Computed values

When O6TaVZn in P1 ((001) biaxial strain, ε_∥ = +3%, ε_⊥ = 0) is calculated with GGA-PBEsol, the calculated direct band gap is 2.522 eV. When CuLi5O4 in C2/m (-1% (100) biaxial strain) is calculated with GGA-PBEsol, the calculated direct band gap is 1.258 eV. We ran GGA-PBEsol on LiOSeY in R3m and found that its calculated direct band gap is 2.028 eV. We ran DSH on IPbTeTl in R3m and found that its calculated direct band gap is 1.634 eV. We ran r²SCAN on RhSbZr in F-43m (+0.5% (110) biaxial strain) and found that its calculated direct band gap is 2.158 eV. When CdHg2STe2 in P3m1 (cell parameters taken from MgHg2STe2) is calculated with HSE, the calculated direct band gap is 0.193 eV. When ordered CdBr1.5Cl1.5 in C2 (at a pressure of 1.5 GPa) is calculated with HSE, the calculated direct band gap is 3.743 eV. When ordered AgBr0.2I0.8 in I4/mmm (-2% (110) biaxial strain) is calculated with AM05, the calculated direct band gap is 2.045 eV. When SrBi2O6 in P-31m is calculated with r²SCAN, the calculated direct band gap is 1.946 eV. We ran rSCAN on BInPSb in R3m (under uniaxial strain of -0.5% in the [0001] direction) and found that its calculated direct band gap is 0.793 eV. When F3Na3O3W in R3 (under uniaxial strain of -1.2% in the [0001] direction) is calculated with LDA, the calculated direct band gap is 4.705 eV. Measurements on unstrained Ga2O3 (β, C2/m) find a smallest direct gap of 4.9 eV (ARPES). When beta-Ga2O3 in C2/m (+3% biaxial strain in the (010) plane, other dimensions held) is calculated with r²SCAN, the calculated direct band gap is 2.507 eV. When AsGa6P2Sb3 in P3m1 is calculated with HSE, the calculated direct band gap is 0.189 eV. As measured, unstrained LiZnAs (F-43m) has a band gap of 1.5 eV (direct). We ran M11 on half-Heusler lithium zinc arsenide in F-43m (under uniaxial strain of -2% in the [110] direction) and found that its calculated direct band gap is 5.832 eV. Measurements on unstrained CuInTe2 (I-42d) find a band gap of 0.95 eV. When chalcopyrite copper indium telluride ((110) biaxial strain, ε_∥ = -1.5%, ε_⊥ = 0) is calculated with revM06, the calculated direct band gap is 2.575 eV. We ran vdW-DF-cx+U on AlGaP2O8 in Cm (on the lattice of AlGaV2O8) and found that its calculated direct band gap is 2.133 eV.